Simulation summary

## BaCu₂O₂ in I4₁/amd
hybrid DFT (HSE06) results
cell length a: 5.753 Å
unit-cell parameter c: 10.05 Å
experiment: a = 5.722, c = 10.064 Å (diffraction)

## InGaAlSb₃ in P3m1, silicon at the aluminum position (site 2 of 2), doped with 25% silicon
DFT (r2SCAN) results
cell length a: 4.472 Å
unit-cell parameter c: 21.52 Å
average bond length at the dopant site (4 nearest neighbors): 2.634 Å
volume change per atom: -0.141 %

## Sc₃ZnAl₃Ge₂ in P-62m
DFT (r2SCAN) results
cell length a: 6.801 Å
unit-cell parameter c: 3.944 Å
density: 4.482 g/cm3
average nearest-neighbor distance: 2.637 Å
minimum nearest-neighbour distance: 2.582 Å

## ScZrCo2 in Fm-3m
DFT (PBEsol) results
cell length a: 6.230 Å
density: 6.979 g/cm3
average nearest-neighbor distance: 2.698 Å
mean Zr–neighbor distance (8 nearest neighbors): 2.698 Å